HfO2 (No. 61)
functional: DFT (PBE)
calculated E_gap: 4.08 eV
lab value: HfO2 (phase not stated): band gap = 5.68 eV (approximate value)

GeBi2Te4 (No. 160), isolated sheet, thickness 1 layer
functional: rev-vdW-DF2
remark: doubtful
ionization potential (IP): 4.80 eV

WReS2Te2 (No. 6)
functional: PBE+D3(BJ)
length of lattice vector a: 5.622 Å
b-axis length: 3.267 Å
c-axis lattice parameter: 6.960 Å
density ρ: 9.089 g/cm^3
average nearest-neighbor distance: 2.489 Å
conventional unit-cell parameter β: 99.82 deg

ordered NiP0.5As0.5 (No. 12), neutral Ni vacancy (V_Ni) (next to 2 As, 2 Ni and 4 P), 32-atom cell, μ_i = μ_i(pure element)
functional: r2SCAN meta-GGA
remark: doubtful: it includes the strain energy of another functional's geometry
defect formation enthalpy ΔH_f: 0.87 eV

TiTaSi2(010) surface (No. 187), thickness t = 7.3 Å
functional: r2SCAN meta-GGA
workfunction: 3.49 eV

LaBi2FeO6 (No. 146)
functional: DFT (PBEsol)
highest spin moment of any atom: 3.691 μ_B

YTiGe (P4/nmm), (100) surface, 4.0 Å film
functional: PET-OMat-S (machine-learned potential)
surface energy γ: 1.37 J/m²

1T-TaS2 (P-3m1), sheet, 5 layers
functional: PBE+D3(BJ)
workfunction: 5.09 eV
lab value: TaS2 (P-3m1): work function = 5.2 eV

InAl3C3 (No. 187)
functional: DFT (PBEsol)
length of lattice vector a: 3.404 Å
c-axis lattice parameter: 9.432 Å

MoPb2 (No. 181)
functional: EAM (force field)
average volume per atom: 25.5 A^3/atom

Ge5Si(010) surface (No. 44), slab thickness 12.1 Å, H-passivated
functional: GLLB-SC
calculated minimum direct energy gap: 1.397 eV

ordered AlP0.75Sb0.25 (No. 8), neutral Al self-interstitial (Al_i), 32-atom cell, μ_i = μ_i(pure element)
functional: BLYP
remark: doubtful: it includes the strain energy of another functional's geometry
defect formation enthalpy ΔH_f: 3.71 eV

MgZn5O6 (No. 146), neutral Zn vacancy (V_Zn) (site 3 of 3), 24 atoms per supercell
functional: DFT (PBE)
mean radial shift ⟨Δr⟩ of the defect's first neighbours (negative if inward): 0.232 Å
maximum host-atom displacement: 0.245 Å

CsSeO4 (I41/amd)
functional: SevenNet-l3i5 (machine-learned potential)
enthalpy of formation: -0.85 eV/atom

Cs2PtIBr3 (No. 38), Se dopant on an I site (Se_I), 1 in every 4 substituted
functional: DFT (PBEsol)
length of lattice vector a: 4.904 Å
b-axis length: 11.24 Å
c-axis lattice parameter: 10.69 Å
average distance from the dopant site to its nearest neighbor: 2.342 Å
change in average atomic volume: -0.415 %

Be4CuCd (No. 216), neutral Cu vacancy (V_Cu), 24-atom cell, μ_i = μ_i(pure element)
functional: DFT (PBE)
defect formation enthalpy ΔH_f: 0.88 eV

ordered Zr0.2Ti0.8N (No. 71)
functional: MACE-MPA-0 (machine-learned potential)
average volume per atom: 10.2 A^3/atom

GeSb2Te4 (No. 160), isolated sheet, thickness 1 layer
functional: HSE06 hybrid DFT
remark: doubtful
CBM depth below vacuum: 4.79 eV

MnP-type WP(100) surface (No. 62), thickness t = 11.5 Å
functional: DFT (PBE)
surface energy γ: 2.21 J/m²

CeHfO4 (P4/mmm)
functional: HSE03
remark: doubtful: it includes the strain energy of another functional's geometry
ΔE_mix vs. Fm-3m CeO2 and Fm-3m HfO2: 61.49 meV atom⁻¹

Al4Ga2Se5S, isolated sheet
functional: PW91
CBM depth below vacuum: 3.81 eV

ordered Cd0.5Zn0.5S(11-20) surface (No. 156), thickness t = 7.9 Å
functional: DFT (PBEsol)
ionization potential (IP): 6.13 eV

AuAg3(001) surface (No. 12), thickness t = 9.8 Å
functional: EAM (force field)
surface energy γ: 1.16 J/m²

L12 Fe3Ge(111) surface, thickness t = 8.4 Å
functional: MACE-MPA-0 (machine-learned potential)
surface energy γ: 1.62 J/m²